Calculated properties

A two-dimensional structure of SnPtS2Se2 was studied in PBEsol, where its theoretical largest eigenvalue gap in the neighborhood of the Fermi level equals 0.861 eV and its theoretical E_gap (HOMO-LUMO) equals 0.861 eV.

Within HSE12, substitutional Ge on the Ga site (site 2 of 8) in ordered GaP0.625As0.375 (P3m1, no. 156) (substituted fraction x = 1/24) is found to have a theoretical largest eigenvalue gap in the neighborhood of the Fermi level of 1.135 eV and a theoretical E_gap (HOMO-LUMO) of 0.000 eV.

A neutral Y vacancy (site 2 of 2) in La3Y2LuO9 (P3m1) (45-atom cell) was studied in PBEsol, where its theoretical largest eigenvalue gap in the neighborhood of the Fermi level equals 3.595 eV and its theoretical E_gap (HOMO-LUMO) equals 0.000 eV.

Within HSE06, substitutional Ca on the In site in indium sulfide InS (Pnnm, no. 58) (substituted fraction x = 1/16) is found to have a theoretical largest eigenvalue gap in the neighborhood of the Fermi level of 1.239 eV, a theoretical E_gap (HOMO-LUMO) of 1.239 eV, a total spin moment ms of the cell of 1 μ_B and a max. atomic spin moment ms of 0.159 μ_B. As measured, undoped InS (orthorhombic, Pnnm) has a band gap of 2.11 eV (single crystal, 10 K, optical absorption).

Within HSE06, Br substituting for Se in MgIn2Se4 (P-42m) (1 in 16) is found to have a theoretical largest eigenvalue gap in the neighborhood of the Fermi level of 1.810 eV and a theoretical E_gap (HOMO-LUMO) of 0.000 eV.

Substitutional Ga on the Sn site in ordered Cd1.5Zn0.5SnO4 (Imm2, no. 44) (substituted fraction x = 1/4) was studied in HSE06, where its theoretical largest eigenvalue gap in the neighborhood of the Fermi level equals 1.456 eV, its theoretical E_gap (HOMO-LUMO) equals 0.000 eV, its total spin moment ms of the cell equals 1 μ_B and its max. atomic spin moment ms equals 0.185 μ_B.

the indium gallium phosphide InGa5P6 (P2, no. 3) was studied in r²SCAN, where its theoretical largest eigenvalue gap in the neighborhood of the Fermi level equals 1.834 eV and its theoretical E_gap (HOMO-LUMO) equals 1.834 eV.

the zinc chromium aluminum selenide Zn2Cr3AlSe8 (R-3m, no. 166) was studied in r²SCAN, where its theoretical largest eigenvalue gap in the neighborhood of the Fermi level equals 0.909 eV and its theoretical E_gap (HOMO-LUMO) equals 0.909 eV.

Substitutional Zr on the Bi site in GeBi2Te4 (R-3m, no. 166) (substituted fraction x = 1/8) was studied in rev-vdW-DF2, where its theoretical largest eigenvalue gap in the neighborhood of the Fermi level equals 0.841 eV and its theoretical E_gap (HOMO-LUMO) equals 0.000 eV. As measured, undoped GeBi2Te4 (R-3m) has a band gap of 0.18 eV.

Within LDA, Ga7P6As (R3, no. 146) is found to have a theoretical largest eigenvalue gap in the neighborhood of the Fermi level of 1.445 eV and a theoretical E_gap (HOMO-LUMO) of 1.445 eV.

Within HSE06, the cesium telluride Cs2Te3 (Immm, no. 71) is found to have a theoretical largest eigenvalue gap in the neighborhood of the Fermi level of 1.290 eV and a theoretical E_gap (HOMO-LUMO) of 1.290 eV.

Within B3PW91, substitutional P on the O site (4-fold site) in Sr3Sc2O5Te (P4/mmm, no. 123) (with 10% phosphorus) (remark: doubtful: the moment doesn't fit the electron count, so bands are partly filled on this k-mesh) is found to have a theoretical largest eigenvalue gap in the neighborhood of the Fermi level of 1.536 eV, a theoretical E_gap (HOMO-LUMO) of 0.000 eV, a total spin moment ms of the cell of 0.508 μ_B and a max. atomic spin moment ms of 0.167 μ_B.

Substitutional Ta on the Bi site in rhombohedral BiAlO3 (substituted fraction x = 1/8) was studied in DSH, where its theoretical largest eigenvalue gap in the neighborhood of the Fermi level equals 3.248 eV, its total spin moment ms of the cell equals 2 μ_B and its max. atomic spin moment ms equals 1.404 μ_B.

Substitutional P on the S site (site 3 of 3) in magnesium lanthanum aluminum sulfide MgLa3AlS7 (P6_3, no. 173) (substituted fraction x = 1/14) was studied in HSE06, where its theoretical largest eigenvalue gap in the neighborhood of the Fermi level equals 1.381 eV, its theoretical E_gap (HOMO-LUMO) equals 1.252 eV, its total spin moment ms of the cell equals 1 μ_B and its max. atomic spin moment ms equals 0.420 μ_B.

the calcium lanthanum ruthenium oxide CaLa2RuO6 (P2_1/c, no. 14) was studied in HSE06 (remark: doubtful), where its theoretical largest eigenvalue gap in the neighborhood of the Fermi level equals 1.958 eV.

ordered GaP0.25As0.75 (Amm2, no. 38) was studied in HSE03, where its theoretical largest eigenvalue gap in the neighborhood of the Fermi level equals 1.475 eV and its theoretical E_gap (HOMO-LUMO) equals 1.475 eV. Experimentally, GaP0.25As0.75 (alloy, F-43m) has a band gap of 1.72 eV (film, photoluminescence).

Within WC, a neutral Li-on-Cd antisite in Li4CdP2 (R-3m) (28-atom cell) is found to have a theoretical largest eigenvalue gap in the neighborhood of the Fermi level of 0.664 eV and a theoretical E_gap (HOMO-LUMO) of 0.000 eV.

Within r2SCAN+rVV10, substitutional Ta on the Hf site in barium hafnium selenide Ba2HfSe4 (P2_1/m, no. 11) (substituted fraction x = 1/4) is found to have a theoretical largest eigenvalue gap in the neighborhood of the Fermi level of 1.967 eV and a theoretical E_gap (HOMO-LUMO) of 0.392 eV.

Within r²SCAN, substitutional Re on the Al site (4-fold site) in theta-Al2O3 (substituted fraction x = 1/12) (remark: doubtful) is found to have a theoretical largest eigenvalue gap in the neighborhood of the Fermi level of 2.136 eV. Experiment gives undoped Al2O3 (θ, C2/m) a band gap of 7.4 eV.

Within mBEEF, a neutral H interstitial defect in In2Ga4P3As3 (P-4m2, no. 115) (24-atom host supercell) is found to have a theoretical largest eigenvalue gap in the neighborhood of the Fermi level of 0.476 eV and a theoretical E_gap (HOMO-LUMO) of 0.188 eV.

Substitutional La on the Y site in perovskite YScO3 (substituted fraction x = 1/8) was studied in HSE06, where its theoretical largest eigenvalue gap in the neighborhood of the Fermi level equals 6.232 eV and its theoretical E_gap (HOMO-LUMO) equals 6.232 eV. Measurements on YScO3 (phase not stated) find a band gap of 5.8 eV (film, co-sputtered on Ge).

Within DD-RSH-CAM, substitutional S on the Te site in zinc telluride ZnTe (with 6.25% sulfur) is found to have a theoretical largest eigenvalue gap in the neighborhood of the Fermi level of 2.396 eV and a theoretical E_gap (HOMO-LUMO) of 2.396 eV. As measured, undoped ZnTe (F-43m) has a band gap of 2.3 eV (300 K).

Within HSEsol, a sheet of CdMn2Br6 is found to have a theoretical largest eigenvalue gap in the neighborhood of the Fermi level of 4.066 eV, a theoretical E_gap (HOMO-LUMO) of 4.066 eV and a max. atomic spin moment ms of 4.635 μ_B.

A neutral Sn-on-Cd antisite in sodium cadmium tin oxide Na2CdSnO4 (P2/m, no. 10) (32-atom host supercell) was studied in HSE06, where its theoretical largest eigenvalue gap in the neighborhood of the Fermi level equals 2.220 eV and its theoretical E_gap (HOMO-LUMO) equals 0.000 eV.

Substitutional Ga on the Zn site in ordered Mg0.5Hg0.25Zn0.25Te (P-4m2, no. 115) (substituted fraction x = 1/4) was studied in HSE06 (remark: doubtful), where its theoretical largest eigenvalue gap in the neighborhood of the Fermi level equals 1.097 eV, its total spin moment ms of the cell equals 0.500 μ_B and its max. atomic spin moment ms equals 0.136 μ_B.

Substitutional Pd on the Hf site in hafnium sulfide HfS3 (P2_1/m, no. 11) (substituted fraction x = 1/8) was studied in HSE06+D3(BJ) (remark: doubtful), where its theoretical largest eigenvalue gap in the neighborhood of the Fermi level equals 0.976 eV. When undoped HfS3 (ZrSe3 type, P21/m) is measured, the optical gap is 2.8 eV (optical absorption).

Within HSE06, SrBiFeTiO6 (R3, no. 146) (remark: not the ground state) is found to have a theoretical largest eigenvalue gap in the neighborhood of the Fermi level of 3.481 eV, a theoretical E_gap (HOMO-LUMO) of 3.481 eV and a max. atomic spin moment ms of 4.138 μ_B.

Substitutional Ru on the Y site (site 1 of 2) in C-type Y2O3 (substituted fraction x = 1/16) was studied in MVS, where its theoretical largest eigenvalue gap in the neighborhood of the Fermi level equals 1.732 eV and its theoretical E_gap (HOMO-LUMO) equals 0.000 eV. Measurements on undoped Y2O3 (cubic, Ia-3) find a band gap of 5.6 eV.

Substitutional Sb on the Po site (site 1 of 3) in Tl2Po (P3, no. 143) (with 11.1% antimony) was studied in SOGGA11-X (remark: doubtful), where its theoretical largest eigenvalue gap in the neighborhood of the Fermi level equals 1.357 eV, its theoretical E_gap (HOMO-LUMO) equals 1.357 eV, its total spin moment ms of the cell equals 1 μ_B and its max. atomic spin moment ms equals 0.353 μ_B.

Within r2SCAN+D3(BJ), In7GaP6Sb2 (Cm) is found to have a theoretical largest eigenvalue gap in the neighborhood of the Fermi level of 0.708 eV and a theoretical E_gap (HOMO-LUMO) of 0.708 eV.

Within HSE06, substitutional Ca on the Cd site in chalcopyrite CdGeP2 (substituted fraction x = 1/8) is found to have a theoretical largest eigenvalue gap in the neighborhood of the Fermi level of 1.719 eV and a theoretical E_gap (HOMO-LUMO) of 1.719 eV. Measurements on undoped CdGeP2 (chalcopyrite, I-42d) find a band gap of 1.72 eV.

Lu substituting for Sr in SrCaZnP2 (Cmc21) (1 in 6) was studied in PBEsol+D3(BJ), where its theoretical largest eigenvalue gap in the neighborhood of the Fermi level equals 0.728 eV and its theoretical E_gap (HOMO-LUMO) equals 0.000 eV.